1. VReIrPt in Pmm2, orthorhombic, -4.5% biaxial strain in the (001) plane, other dimensions held: PET-MAD-S 1.6 (machine-learned potential) strain energy 139.4 meV atom⁻¹, mean in-plane normal stress in the tension-positive convention -41.69 GPa
2. WMoO$_{6}$ in Amm2, orthorhombic, at 1.5 GPa: vdW-DF2 computed lowest direct band-gap energy E$_{dir}$ 1.303 eV
3. CuAu-ordered InGaP$_{2}$ in P$\bar{4}$m2, tetragonal: GFN1-xTB (tight binding) elastic stiffness coefficient c$_{44}$ 42.34 GPa, Poisson's ratio from the Hill-averaged bulk and shear moduli 0.302, Vickers hardness predicted by an empirical model 4.974 GPa, v$_{L}$ (polycrystal) 5.226 km/s, isotropic aggregate V$_{S}$ 2.783 km/s, Debye temperature Θ$_{D}$ from the average sound velocity 320.7 K
4. TiMo$_{3}$Co$_{8}$ in P$\bar{4}$m2, tetragonal, -1% biaxial strain in the (001) plane: EAM (force field) cell volume per atom 13 A^3/atom
5. 1T-TiSe2 in P-3m1, +2% biaxial strain in the (0001) plane, other dimensions held: rev-vdW-DF2 softest optical mode frequency at q = 0 (negative if unstable) 136.1 1/cm
6. WMoSe3Te in P3m1: r2SCAN+D3(BJ) cell volume per atom 22 A^3/atom
7. Mo$_{4}$S$_{5}$Se$_{3}$ in Cm, monoclinic: PBE+D3(BJ) E$_{form}$ -0.9 eV atom⁻¹
8. Ga$_{5}$BN$_{4}$Sb$_{2}$ in P3m1, trigonal: optB88-vdW near-Fermi-level density of states (DOS, window half-width ≈ 0.4 eV) 0.134 states/eV per atom
9. Rb$_{3}$CrH$_{6}$ in I4/mmm, tetragonal: LDA+U largest local spin magnetic moment μ$_{spin}$ 2.800 μB
10. trigonal Se in P3221, -3.6% biaxial strain in the (0001) plane: PBE+D3(BJ) cell volume per atom 23 A^3/atom [measured: unstrained Se (P3221): volume = 27.10 Å³/atom (diffraction)]
11. HfTaTe4, sheet: DFT-PBEsol workfunction 4.5 eV
12. HgZnSSe in P3m1, trigonal: vdW-DF2 (remark: without LO-TO splitting) highest optical phonon frequency at Γ 259 1/cm